Simulation summary

| Formula | Symmetry | Case | lab value | Method | Volume [Å3/atom] |
|---|---|---|---|---|---|
| trigonal HfSi7C8 | P3m1 | - | - | PBE | 11.2 |
| orthorhombic AuAg2Pd3 | Amm2 | - | - | PET-OMat-S (machine-learned potential) | 16.5 |
| zinc-blende BP | - | - | volume = 11.77 Å³/atom (diffraction) | MACE-MPA-0+D3(BJ) (machine-learned potential) | 11.3 |
| monoclinic ZnV2O6 | C2 | at a pressure of 15 GPa | ZnV2O6 (C2) at ambient pressure: volume = 11.07 Å³/atom (diffraction) | PBEsol | 9.8 |
| orthorhombic ZrGeH3 | Cmcm | - | - | PET-OMat-S (machine-learned potential) | 10.4 |
| tetragonal ordered Ta0.5Nb0.5Ru3 | P4/mmm | - | - | PET-OMat-S (machine-learned potential) | 14.8 |
| orthorhombic ordered Sn0.5Ge0.5O2 | Pmn21 | - | - | PET-OMAD-S (machine-learned potential) | 10.8 |
| tetragonal SrFeCO2 | P4/mmm | -3% uniaxial strain parallel to [001] | - | SevenNet-0 (machine-learned potential) | 11.6 |
| rhombohedral Cs2O | R-3m | -3% equibiaxial strain in (0001) | unstrained Cs2O (R-3m): volume = 33.10 Å³/atom (diffraction) | PET-OMat-S (machine-learned potential) | 37.6 |
| hexagonal Ta3SnO6 | P63/mcm | - | - | MACE-MPA-0 (machine-learned potential) | 14.5 |
| cubic perovskite SrNbO3 | Pm-3m | - | SrNbO3 (Pnma): volume = 13.07 Å³/atom (diffraction) | PBEsol | 13.0 |
| triclinic TiGeSi2N4O2 | P1 | - | - | PET-OMAD-S (machine-learned potential) | 13.5 |